First-principles data

Formula; Space group; Functional; Result; measured
actinium niobium oxide AcNbO4; Cmc2_1, No. 36; HSE06; computed energy gap 4.39 eV; -
manganese molybdenum oxide MnMoO4; F-43m, No. 216; HSE06; computed minimum direct band gap 4.26 eV; -
cesium iron sulfide CsFeS2; I-42d, No. 122; r2SCAN linear response; "width of the magnon spectrum calculated by linear response 200 meV; θ_CW (linear response) -1537 K; spin-wave speed c from linear-response exchange parameters 76.1 km s⁻¹; Néel temperature in the mean-field approximation (linear response) 1608 K"; -
Sr2NiNbO6; I4/mmm; r2SCAN; "maximum local magnetic moment 1.36 μ_B; μ_0M 0.00 T; energy of the lowest non-ferromagnetic order relative to the ferromagnetic state -71.1 meV per magnetic atom"; -
calcium hafnium oxide CaHfO3; R3c, No. 161; r2SCANh; formation enthalpy -3.66 eV atom⁻¹; CaHfO3 (Pnma): formation enthalpy = -425.1 kcal/mol (298 K)
sodium praseodymium oxide NaPrO2; I4_1/amd, No. 141; r2SCAN; "crystal density 5.13 g/cm³; signed distance to the hull of all other phases (positive above) -89 meV atom⁻¹"; -
beta-Ga2O3; -; r2SCAN+rVV10; "shear elastic modulus 80 GPa; E 210 GPa"; shear modulus = 79.9 GPa (single crystal, resonant ultrasound spectroscopy), Young's modulus = 261 GPa (β, single crystal, nanomechanical resonators)
Br1 Cs2 H1; Pmma, No. 51; derived from G0W0 with the Bethe-Salpeter equation (from r2SCAN); computed absolute difference between the optical band gap and 4.4 eV 0.21 eV; -